DFT results

Measurements on YIr2 (Fd-3m) find a = 7.5 Å (diffraction).
Q: What does MS2 give for cubic Laves phase YIr2?
A: The cell length a is 7.500 Å.

When LuPt3 (Pm-3m) is measured, a = 4.027 Å (X-ray powder diffraction).
Q: What does BEEF-vdW give for AuCu3-type LuPt3?
A: The cell length a is 4.112 Å.

As measured, Ga4SnS7 (Pc) has a = 7.269, b = 6.361, c = 12.408 Å (293 K, X-ray diffraction, on the paper's own axes).
Task: estimate the DFT-HSE06 result for Ga4SnS7 (Pc, no. 7).
Answer: cell length a 7.335 Å, cell parameter along the b axis 6.455 Å, c-axis length 12.573 Å and lattice angle β 106.11 deg

Task: estimate the BEEF-vdW result for Pb3BiV3O12 (Cc, no. 9).
Answer: cell length a 11.060 Å, cell parameter along the b axis 15.653 Å, c-axis length 9.556 Å and lattice angle β 125.32 deg

Measurements on Ga2O3 (C2/m) find a = 4.982, c = 13.433 Å (298 K, on the paper's own axes).
Task: estimate the DFT-r2SCAN result for β-Ga2O3 (C2/m).
Answer: cell length a 12.276 Å, cell parameter along the b axis 3.045 Å, c-axis length 5.817 Å and lattice angle β 103.77 deg

Experimentally, MnB (Pnma) has a = 5.539, b = 2.962, c = 4.127 Å (single crystal, 295 K, single-crystal X-ray diffraction, on the paper's own axes).
Q: What does DFT-PBE give for β-MnB?
A: The cell length a is 5.441 Å, the cell parameter along the b axis is 2.981 Å and the c-axis length is 4.111 Å.

Task: estimate the r2SCAN0 result for H4B2O4 (P2_1/c, no. 14).
Answer: cell length a 7.496 Å, cell parameter along the b axis 7.635 Å, c-axis length 7.068 Å and lattice angle β 116.84 deg

In the lab, Fe3Al2Si4 (Cmcm) shows a = 3.669, b = 12.385, c = 10.147 Å (293 K, diffraction, on the paper's own axes).
Q: What does rev-vdW-DF2 give for Fe3Al2Si4 (Cmcm, no. 63)?
A: The cell length a is 3.641 Å, the cell parameter along the b axis is 12.187 Å and the c-axis length is 10.054 Å.

When MoBr3 (Pmmn) is measured, a = 6.06, b = 11.423, c = 6.595 Å (diffraction, on the paper's own axes).
Task: estimate the vdW-DF2 result for MoBr3 (Pmmn, no. 59).
Answer: cell length a 6.309 Å, cell parameter along the b axis 11.804 Å and c-axis length 6.825 Å

Experiment gives YB2 (P6/mmm) a = 3.298, c = 3.843 Å (hexagonal).
Task: estimate the revPBE result for AlB2-type YB2.
Answer: cell length a 3.310 Å and c-axis length 3.878 Å

Task: estimate the r2SCAN+D3 result for orthorhombic LiBH4.
Answer: cell length a 6.915 Å, cell parameter along the b axis 4.318 Å and c-axis length 6.544 Å

Task: estimate the optB88-vdW result for beta-SeCl4.
Answer: cell length a 16.288 Å, cell parameter along the b axis 10.004 Å, c-axis length 14.611 Å and lattice angle β 116.75 deg

Experiment gives CsYTe3O8 (R-3) a = 7.377, c = 28.933 Å (298 K, diffraction).
Q: What does DFT-r2SCAN give for CsYTe3O8 (R-3, no. 148)?
A: The cell length a is 7.336 Å and the c-axis length is 29.126 Å.

Q: What does r2SCAN0 give for ZrPd (Cmcm, no. 63)?
A: The cell length a is 3.317 Å, the cell parameter along the b axis is 10.451 Å and the c-axis length is 4.337 Å.

In the lab, BaZnOS (Cmcm) shows a = 3.962, b = 12.854, c = 6.117 Å (240 K, diffraction, on the paper's own axes).
Q: What does r2SCAN+D4 give for BaZnOS (Cmcm, no. 63)?
A: The cell length a is 3.942 Å, the cell parameter along the b axis is 12.846 Å and the c-axis length is 6.102 Å.

Q: What does PBE+U give for Ag2MoI4O14 (C2/c, no. 15)?
A: The cell length a is 12.719 Å, the cell parameter along the b axis is 5.895 Å, the c-axis length is 17.815 Å and the lattice angle β is 98.28 deg.

Experimentally, LuH2 (Fm-3m) has a = 5.033 Å (fluorite type).
Task: estimate the HSE06+D3 result for fluorite-type LuH2 (Fm-3m).
Answer: cell length a 4.954 Å

Experimentally, Ni2TiSn (Fm-3m) has a = 6.09 Å.
Task: estimate the BEEF-vdW result for full-Heusler Ni2TiSn.
Answer: cell length a 6.147 Å

In the lab, La2S3 (Pnma) shows a = 7.66, b = 4.22, c = 15.95 Å (diffraction, on the paper's own axes).
Task: estimate the HSEsol result for α-La2S3.
Answer: cell length a 7.514 Å, cell parameter along the b axis 4.118 Å and c-axis length 15.709 Å

When Pb3O4 (P42/mbc) is measured, a = 8.811, c = 6.563 Å (minium, tetragonal, 298 K, neutron powder diffraction).
Q: What does B3LYP give for minium (Pb3O4)?
A: The cell length a is 9.101 Å and the c-axis length is 6.724 Å.

Experiment gives KIO4 (I41/a) a = 5.726, c = 12.607 Å (single crystal, 297 K, single-crystal X-ray diffraction).
Q: What does r2SCANh give for scheelite-type KIO4?
A: The cell length a is 5.737 Å and the c-axis length is 12.427 Å.

In experiments on YbVO4 (I41/amd), a = 7.043, c = 6.247 Å.
Q: What does vdW-DF2 give for zircon-type YbVO4?
A: The cell length a is 7.217 Å and the c-axis length is 6.412 Å.

When Y2SiO5 (C2/c) is measured, a = 14.406, b = 6.728, c = 10.421 Å (diffraction, on the paper's own axes).
Q: What does revPBE+D3 give for X2 phase Y2SiO5?
A: The cell length a is 14.432 Å, the cell parameter along the b axis is 6.743 Å, the c-axis length is 10.415 Å and the lattice angle β is 122.11 deg.

As measured, Ca3Al2Si3O12 (Ia-3d) has a = 11.845 Å (diffraction).
Task: estimate the r2SCAN0 result for grossular (Ca3Al2Si3O12).
Answer: cell length a 11.786 Å